Calculated properties

crystal	space group	system	theory	remark	result	experimental value
orthorhombic Sc3AsSeS	Imm2	-1% biaxial strain in the (001) plane	r2SCAN meta-GGA	-	volume per atom 19.3 Å³/atom	-
orthorhombic YTiPd6	Pmm2	-	HSE06 hybrid DFT	-	density of states within about 0.2 eV of the Fermi energy 0.285 states/eV per atom	-
trigonal Y3Zn2Ga	P-3m1	+1.6% biaxial strain in the (0001) plane	DFT-LDA	-	density of states within about 0.2 eV of the Fermi energy 0.937 states/eV per atom	-
cubic TiOsFeAl	F-43m	+1.2% biaxial strain in the (001) plane	HSE12s	-	calculated band-gap energy 0.00 eV	-
monoclinic Pt2Pd2Co5	C2/m	-	DFT-LDA	-	density of states within about 0.2 eV of the Fermi energy 1.024 states/eV per atom; spin polarization around the Fermi energy -56.36 %; largest single-site spin moment (m_max) 1.775 μB	-
trigonal LaBiAl2O6	P-3m1	-	GW (G₀W₀@r2SCAN)	-	calculated minimum direct band gap 3.962 eV; median optical transition energy 9.308 eV	-
monoclinic C2H2N6O4	P21/c	at 2 GPa	PBEsol+D3(BJ)	doubtful	electron band mass 6.37 m_e	-
zinc-blende GaSb	-	-2.4% biaxial strain in the (001) plane	DFT (PBEsol)	doubtful: the gap is so narrow that the bands may be crossed or inverted	calculated band-gap energy 0.10 eV	unstrained GaSb (sphalerite, F-43m): band gap = 0.72 eV (at Γ)
orthorhombic CaMn2O3	Cmmm	on the lattice of CaCu2O3	DFT-LDA	-	density of states within about 0.2 eV of the Fermi energy 0.387 states/eV per atom; spin polarization around the Fermi energy -45.16 %; largest single-site spin moment (m_max) 3.394 μB	-
tetragonal CoPt6In	P4/mmm	-	DFT-LDA	not the ground state	volume per atom 14.7 Å³/atom	-
tetragonal MnH2	I4/mmm	-	DFT (PBEsol)	not the ground state	magnetic moment per atom 0.00 μ_B/atom	-
cubic TiAl7	Fm-3m	+1% biaxial strain in the (001) plane	r2SCAN meta-GGA	-	density of states within about 0.2 eV of the Fermi energy 0.606 states/eV per atom; ΔE vs. the undeformed cell 1.472 meV/atom; mean biaxial stress (tension positive) 1.474 GPa	-
2H-YCuO2	-	-1.5% biaxial strain in the (0001) plane	evGW0@r2SCAN	-	strong-absorption edge at α = 10 × 10⁴ cm⁻¹ 4.465 eV; R(589 nm) 12.15 %; index of refraction n for 589 nm light 2.071; extinction coefficient at 589 nm 0.000; index of refraction n for 193 nm light 1.853; extinction coefficient at 193 nm 0.728	-
monoclinic Te4As3PSe2	Cm	-	HSE06+D3(BJ)	-	calculated band-gap energy 0.55 eV	-
tetragonal SrInAlS4	P4/nbm	-	DFT (PBEsol)	without LO-TO splitting	ω_max(Γ) 452 cm^-1	-
hexagonal SrO	P63/mmc	+2% biaxial strain in the (11-20) plane	DFT (PBEsol)	-	strong-absorption edge at α = 10 × 10⁴ cm⁻¹ 3.639 eV; R(589 nm) 13.04 %; index of refraction n for 589 nm light 2.130; extinction coefficient at 589 nm 0.000; index of refraction n for 193 nm light 2.094; extinction coefficient at 193 nm 0.554	unstrained SrO (Fm-3m): refractive index = 1.87 (at 589.3 nm, 293 K)
tetragonal Zr2CrAg	P4/mmm	-	DFT-LDA	-	formation energy 0.01 eV/atom	-
orthorhombic CrMoAs2	Pmc21	at 4 GPa	CHGNet 0.3.0 (machine-learned potential)	-	volume per atom 15.4 Å³/atom	-
tetragonal Ni9ZnSb2	P4/mmm	-	r2SCAN meta-GGA	-	magnetic moment per atom 0.08 μ_B/atom	-
orthorhombic BaIrIn2	Cmcm	at 3 GPa	r2SCAN meta-GGA	doubtful	b 11.15 Å; longest Ir–neighbour distance in the first coordination sphere 3.387 Å	BaIrIn2 (Cmcm): a = 4.433, b = 11.513, c = 8.06 Å (diffraction, on the paper's own axes)
hexagonal ZrSSe	P63mc	on the lattice of SnSSe	r2SCAN+rVV10	-	calculated band-gap energy 1.04 eV	unstrained ZrSSe (alloy, P-3m1): band gap = 1.32 eV (optical absorption)
trigonal Ta2WMoN4	P3m1	at 8 GPa	TPSS	-	density of states within about 0.2 eV of the Fermi energy 0.295 states/eV per atom	-
monoclinic Li2CaY3S6	C2/m	-	DFT (PBEsol)	-	density of states within about 0.4 eV of the Fermi energy 0.216 states/eV per atom; VRH shear modulus G 40.21 GPa; VRH Young's modulus 99.08 GPa; Poisson's ratio from the Hill-averaged bulk and shear moduli 0.232; isotropic aggregate VP 5.732 km/s; transverse elastic wave velocity in the polycrystal 3.386 km/s	-
rhombohedral ordered Ga0.5In0.5S	R-3m	-	r2SCAN meta-GGA	-	theoretical density 4.931 g cm⁻³; average nearest-neighbor distance ⟨dNN⟩ 2.649 Å; a-axis length 3.605 Å; lattice parameter c 22.32 Å; Ga-site bond length averaged over the 6 nearest neighbours 2.480 Å	-